DFT results

Hf$_2$MoHg in P4/mmm, No. 123
functional: r2SCAN
mean atomic volume: 20 Å³/atom

GdGaO$_3$ in Pnma, No. 62
functional: r²SCAN+rVV10
mean atomic volume: 11 Å³/atom

Ba2Pd5As3 in Ibam
functional: r2SCAN
mean atomic volume: 21 Å³/atom

Mg4TeSe3 in Pmn21
functional: r²SCAN+rVV10
mean atomic volume: 28 Å³/atom

ThSc$_2$ in R$\bar{3}$m, No. 166
functional: r2SCAN
mean atomic volume: 27 Å³/atom

Ca$_2$Pd$_4$Ge$_3$ in Cmcm, No. 63
functional: r2SCAN
mean atomic volume: 20 Å³/atom

perovskite HoGaO$_3$
functional: r2SCAN
mean atomic volume: 11 Å³/atom

ZnGeC$_8$O$_8$N$_{12}$H$_{20}$Cl$_4$ in P$\bar{1}$, No. 2
functional: HSE06+D3
mean atomic volume: 11 Å³/atom

LiMg$_2$Ag$_2$ in I4/mmm, No. 139
functional: r2SCAN
mean atomic volume: 18 Å³/atom

Ta$_2$Se$_3$ in P2$_1$/m, No. 11
functional: r²SCAN+rVV10
mean atomic volume: 20 Å³/atom

Cs$_3$BaEu$_4$Mo$_8$O$_{32}$ in F222, No. 22
functional: r2SCAN
mean atomic volume: 16 Å³/atom

inverse spinel Zn$_2$SnO$_4$ in Imma, No. 74
functional: r2SCAN
mean atomic volume: 12 Å³/atom

LuNi$_4$As$_2$ in P4$_2$/mnm, No. 136
functional: r2SCAN
mean atomic volume: 14 Å³/atom

monoclinic SrNb$_2$O$_6$
functional: r2SCAN
mean atomic volume: 13 Å³/atom
experiment: volume = 13.18 Å³/atom (diffraction)

Er2SiBr2 in P-3m1
functional: r²SCAN+rVV10
mean atomic volume: 28 Å³/atom

Sc$_5$GeTe$_4$ in I4/m, No. 87
functional: r²SCAN+rVV10
mean atomic volume: 24 Å³/atom